Sr2STe (P4/mmm)
functional: WC
calculated Eg: 1.85 eV

WMoCSi (Pmm2)
functional: HSE06
calculated Eg: 0.00 eV

rhombohedral BiGaO3 (R3c)
functional: GW (G₀W₀@r²SCAN)
calculated Eg: 4.16 eV

HfAuCuAl (F-43m), on the lattice of HfIrCuAl
functional: MS0
calculated Eg: 0.00 eV

tetragonal AgPtW (P4/nmm), ε_biax = +2.4% in the (001) plane
functional: HSEsol
calculated Eg: 0.00 eV

monoclinic ordered Ca2Se0.5S2.5 (Cm), at the lattice parameters of Ba4SeS5
functional: DD-PBE0
remark: doubtful: a control may not isolate what it is meant to, or may not be quite as described
calculated Eg: 2.98 eV

orthorhombic molybdenum (Mo) (Cccm)
functional: HISS
calculated Eg: 0.00 eV
experiment: Mo (Im-3m): band gap = 0 eV (a metal, no gap)

MgScIrGe (F-43m)
functional: MS0
calculated Eg: 0.21 eV

CdSn2I6 (C2/m), +1% uniaxial strain along [100], other dimensions held
functional: HSE06
calculated Eg: 2.24 eV

tetragonal CdCsF4Tl (I4mm), at the lattice parameters of CsMgTlF4
functional: r2SCAN
calculated Eg: 3.93 eV

KSr2O6I (R-3), -1.5% biaxial strain in the (11-20) plane
functional: r²SCAN+D3(BJ)
calculated Eg: 3.67 eV

blue gold (AuIn2)
functional: SOGGA11
calculated Eg: 0.00 eV
experiment: band gap = 0 eV (a metal, no gap)

Ta2MoWC2 (P3m1)
functional: rSCAN
calculated Eg: 0.00 eV

monoclinic nitrogen (N) (C2/c), ε_[001] = -2%, uniaxial
functional: HSE06+D3(BJ)
calculated Eg: 9.53 eV
experiment: N2 (Pa-3): optical gap = 8.5 eV (film, 6 K, VUV absorption)

monoclinic Se2Te (C2)
functional: optPBE-vdW
calculated Eg: 0.52 eV

LaCeIr2Ga6 (Amm2), -1% biaxial strain in the (001) plane
functional: HISS
calculated Eg: 0.00 eV

hexagonal GaNi2Si (P63/mmc)
functional: SCAN
calculated Eg: 0.00 eV

monoclinic B2Cu2S3Se (C2), ε_biax = -1% in the (001) plane
functional: HSE06
calculated Eg: 2.55 eV

rhombohedral AlCdY4Zn2 (R-3m)
functional: HSE06
calculated Eg: 0.00 eV

LuAsO4 (I41/amd), at 6 GPa
functional: HSE06
calculated Eg: 6.22 eV

Al2S2Se (Immm)
functional: revM06
calculated Eg: 3.29 eV

monoclinic CuGa2LiS2Se2 (C2), ε_biax = -2.4% in the (010) plane
functional: HSE06
calculated Eg: 2.52 eV

trigonal Cl6InK2Li (P-3m1)
functional: DD-RSH-CAM
calculated Eg: 7.14 eV

monoclinic GeO8Pb2Si (C2/m), at the lattice parameters of Sn2GeSiO8
functional: HSE06
remark: doubtful: a control may not isolate what it is meant to, or may not be quite as described
calculated Eg: 2.29 eV

orthorhombic Ir3NiPd2Sc6 (Cmmm)
functional: PBEsol
calculated Eg: 0.00 eV

HfMoGe (Pnma), +0.5% uniaxial strain along [010]
functional: HSE06
calculated Eg: 0.00 eV

AlSbO4 (Cmmm), on the lattice of AlAsO4
functional: HSE06
calculated Eg: 5.49 eV

trigonal Cs2F6Pd (P-3m1), 5 GPa
functional: TASK
calculated Eg: 2.75 eV

Sr2Zn2Al (Immm)
functional: HSE06
calculated Eg: 0.00 eV

orthorhombic ordered In0.25Al0.75Sb (Pmm2)
functional: MN15-L
calculated Eg: 1.22 eV

rhombohedral SSe2Sn4Te (R3m)
functional: r2SCAN
remark: doubtful: the cells may differ in a second way, such as a distortion that only some of them made, so their differences needn't come from the stated change
calculated Eg: 0.28 eV

rhombohedral AuBa2N (R3m)
functional: PBEsol
calculated Eg: 0.82 eV